DFT results

- C1 N1 Nb1 W1 in P3m1, (0001) in-plane biaxial strain of +1.2%: WC density of states within about 0.4 eV of the Fermi energy 0.404 states/eV per atom
- Br1 Cl1 N2 Ti2 in Pmm2: PBE+D3(BJ) Voigt–Reuss–Hill shear modulus 34.76 GPa, Hill Young's modulus EH 83.73 GPa, polycrystalline Poisson's ratio ν (Hill average) 0.204
- Al4 As1 P3 in Cm: MACE-MPA-0 (machine-learned potential) average volume per atom 21.3 Å³ per atom
- Hf3 N8 Si3 in Pm: PET-OMat-S (machine-learned potential) formation energy per atom -1.14 eV atom⁻¹
- Cd5 Se1 Te4 in I4/mmm: DFT-r2SCAN density of states within about 0.2 eV of the Fermi energy 0.362 states/eV per atom
- B2 RbCl, (110) in-plane biaxial strain of -0.5%: DFT-PBE average volume per atom 32.0 Å³ per atom; vs lab value: unstrained RbCl (Fm-3m): volume 35.60 Å³/atom (diffraction)
- CaF2 in Fm-3m, +0.75% uniaxial strain along [110]: DFT (LDA) calculated smallest valence-to-conduction band gap at the same k-point 7.174 eV; vs lab value: unstrained CaF2 (fluorite, Fm-3m): smallest direct gap 11.7 eV (single crystal, Γ15-Γ1 interband transition, above exciton peak, reflection spectra)
- Ba₂ZrTiO₆ (barium zirconium titanium oxide) in Fm3̄m: r2SCAN0 calculated energy gap 5.06 eV; vs lab value: Ba2ZrTiO6 (alloy, Pm-3m): band gap 3.3 eV (diffuse reflectance)